{"compound": "Ag₅SnPbO₆", "space_group": "#149", "system": "-1.5% [11-20] uniaxial strain", "method": "DFT-r2SCAN", "mean density of states in a window of roughly ±0.4 eV centred on E_F [states/eV per atom]": 0.116}
{"compound": "Pd₅Al₃", "space_group": "#55", "method": "DFT-PBEsol", "a-axis length [Å]": 5.358, "cell length b [Å]": 10.50, "c-axis lattice parameter [Å]": 4.015, "ρ [g/cm³]": 9.016, "mean nearest-neighbour (NN) spacing [Å]": 2.546, "shortest Pd–X distance (X in the first shell) [Å]": 2.506, "observed": "a = 5.35, b = 10.41, c = 4.03 Å (diffraction, on the paper's own axes), density = 9.073 g/cm³ (X-ray)"}
{"compound": "W₃MoS₄Se₄", "space_group": "#25", "system": "-2% (010) biaxial strain", "method": "HSE06@PBE", "calculated direct band gap [eV]": 1.387}
{"compound": "PbHgSSe", "space_group": "#156", "method": "PET-MAD-S 1.6 (machine-learned potential)", "remark": "without LO-TO splitting", "ω_max(Γ) [1/cm]": 261}
{"compound": "TlPO₃", "space_group": "#114", "method": "PBE0@PBE", "calculated direct band gap [eV]": 5.284}
{"compound": "WNbSi₂", "space_group": "#166", "method": "DFT-r2SCAN", "ΔE_f [eV/atom]": 0.19}
{"compound": "TiO₂-II", "space_group": "#60", "system": "+1.6% [001] uniaxial strain, lateral dimensions fixed", "method": "DFT-PBE", "calculated bandgap [eV]": 2.48, "observed": "TiO2 (Pbcn): optical gap = 3.18 eV (nanostructure, roughly, taken as an indirect gap, at an unstated temperature, by EELS and diffuse reflectance, on a nanocrystalline powder)"}
{"compound": "MgZnSn₂O₆", "space_group": "#26", "method": "HSE06@PBE", "calculated direct band gap [eV]": 3.001}